PBE gives trigonal Li3Cu3PAs (#156) a mean density of states in a window of roughly ±0.2 eV centred on EF of 0.052 states/eV per atom. PBEsol gives a sheet of SnSe2 (on the lattice of ZrSe2) a theoretical band gap of 0.66 eV. PBEsol predicts that half-Heusler NbCoSb ((001)-plane biaxial strain: +0.8%) has a D_calc of 8.767 g/cc, a mean nearest-neighbour distance of 2.563 Å, a shortest Co–X distance (X in the first shell) of 2.563 Å, a maximum first-shell Co–neighbour separation r_max of 2.563 Å and a strain perpendicular to the (001) plane of -0.619 %. In the lab, unstrained NbCoSb (half-Heusler, F-43m) shows a density of 8.866 g/cm³ (polycrystal, from lattice constant, hot pressed at 1100 C, X-ray density). PBE gives hexagonal HfNi6Ge3Si3 (#187) a mean density of states in a window of roughly ±0.4 eV centred on EF of 0.556 states/eV per atom. LDA predicts that trigonal tellurium (#154) (uniaxial [1-100] strain of -3%) has a V/N of 31.7 Å^3/atom. Measurements on unstrained Te (P3121) find a volume of 34.00 Å³/atom (diffraction). r2SCAN predicts that Ba3ZrTi2O9 (Pmm2) (+1% uniaxial strain along [001]) has a maximum first-shell O–neighbour separation r_max of 2.133 Å and a mean transverse normal strain of -0.208 %. PBE+D3(BJ) predicts that SnSSe (C2/m) (+1% uniaxial strain along [010], other dimensions held) has a mean nearest-neighbour distance of 2.636 Å, a shortest S–X distance (X in the first shell) of 2.595 Å and a maximum first-shell S–neighbour separation r_max of 2.623 Å. LDA predicts that tetragonal Sn2HfZrO6 (#123) has a theoretical band gap of 1.71 eV. Stillinger-Weber (force field) gives rhombohedral CdZn4S5 (#160) a Hill shear modulus of 29.27 GPa, an aggregate Young's modulus Y (VRH) of 78.21 GPa, an elastic constant C11 of 121.5 GPa, an elastic constant C12 of 56.41 GPa, an elastic constant C13 of 58.28 GPa and an elastic constant C33 of 126.6 GPa. HSE03 gives monoclinic ZrSi3O8 (#10) a theoretical band gap of 2.64 eV. PBE predicts that orthorhombic In3PSb2 (#65) (remark: doubtful: the cell's symmetry or starting geometry may have kept it from a lower structure) has a mean density of states in a window of roughly ±0.4 eV centred on EF of 0.568 states/eV per atom and an energy per atom referenced to the I4/mmm atomic arrangement of 18.26 meV atom⁻¹. SevenNet-l3i5 (machine-learned potential) gives tetragonal Ga4AlNAs4 (#119) an elastic constant C44 of 37.20 GPa, a Voigt-Reuss-Hill Poisson ratio ν_VRH of 0.319, an empirically predicted hardness HV of 4.136 GPa, a polycrystalline longitudinal sound velocity of 4.560 km/s, a S-wave velocity of the polycrystalline material of 2.353 km/s and a Debye temperature (elastic) of 285.2 K. PBE+D3(BJ) predicts that HfPtS4 (P2/m) (+2% biaxial strain in the (100) plane, other dimensions held) has a mean nearest-neighbour distance of 2.456 Å, a shortest S–X distance (X in the first shell) of 2.431 Å and a maximum first-shell S–neighbour separation r_max of 2.559 Å. PBE+D3 predicts that hexagonal Ga2SeS (#186) (uniaxial [1-100] strain of +1%) has a V/N of 24.0 Å^3/atom. PET-MAD-S 1.6 (machine-learned potential) gives monoclinic NbTi2Si2Ge (#10) ((001)-plane biaxial strain: +3%) a V/N of 16.0 Å^3/atom. PBEsol predicts that LiAsF6 (R-3) has a theoretical lowest direct bandgap of 5.018 eV. MACE-MPA-0 (machine-learned potential) gives rhombohedral CuZn (#166) ((0001)-plane biaxial strain: +0.75%) a ΔE vs. the undeformed cell of 0.849 meV atom⁻¹ and a half-trace of the in-plane stress tensor (compression negative) of 1.361 GPa. WC predicts that a two-dimensional (2D) nanosheet of gold(I) chloride (AuCl) (biaxially strained in plane by -1%) has a hole eff. mass (directional harmonic avg.) of 0.558 mₑ. r2SCAN predicts that Hf2Ta3C5 (C2/m) has a D_calc of 13.75 g/cc, a mean nearest-neighbour distance of 2.246 Å, a unit cell dimension a of 10.12 Å, a lattice parameter b of 4.529 Å, a length of lattice vector c of 7.150 Å and a lattice parameter β (conventional cell) of 135.0 deg. PBEsol gives trigonal SrAlGeH (#156) an E_f of -0.55 eV per atom. MACE-MPA-0 (machine-learned potential) gives cubic SnTiO3 (Pm-3m) a bulk modulus of 186 GPa. As measured, SnTiO3 (R-3) has a bulk modulus of 23 GPa (synchrotron powder diffraction in a diamond anvil cell to 19 GPa). PBE gives baddeleyite-type TiO2 (P21/c) a shortest Ti nearest-neighbor distance of 1.870 Å. r2SCAN gives monoclinic YScGa4N6 (#8) ((100)-plane biaxial strain: -1.6%) a maximum first-shell Sc–neighbour separation r_max of 2.148 Å and a strain perpendicular to the (100) plane of 1.596 %. GW (G0W0 from PBE) predicts that tetragonal Ga3AlAs4 (#115) has a theoretical band gap of 1.46 eV. When Ga0.75Al0.25As (alloy, F-43m) is measured, the band gap is 1.81 eV (film, 300 K, direct, reflectivity). PBEsol predicts that cubic sodium thioarsenate (Na3AsS4) (#217) (keeping the Na3PS4 lattice) has a bulk modulus of 30 GPa. PBE predicts that trigonal WMoAl10 (#149) (uniaxial [11-20] strain of -1.5%) has a mean density of states in a window of roughly ±0.4 eV centred on EF of 0.186 states/eV per atom, a ΔE vs. the undeformed cell of 2.546 meV atom⁻¹ and a σ (uniaxial, tension positive) of -3.483 GPa. LDA gives orthorhombic Au3Zn3Ga2 (#38) (remark: doubtful) a mean density of states in a window of roughly ±0.2 eV centred on EF of 0.215 states/eV per atom. PBEsol predicts that ScLuAl2O6 (R3) has a theoretical lowest direct bandgap of 4.612 eV. LDA gives CuAlSiSe4 (Aem2) (remark: doubtful: it includes the strain energy of another functional's geometry) an E_f of -0.41 eV per atom. rigid-ion Morse (force field) predicts that BaSrTi2O6 (P4/mmm) (+1.5% uniaxial strain along [001]) has a V/N of 12.5 Å^3/atom. MS2 gives h-scandium nitride an E_f of -1.92 eV per atom. Experimentally, ScN (Fm-3m) has a formation enthalpy of -284.5 kJ/mol (single crystal, 298 K). PBE gives monoclinic NaCrTeS4 (#10) a V/N of 23.9 Å^3/atom.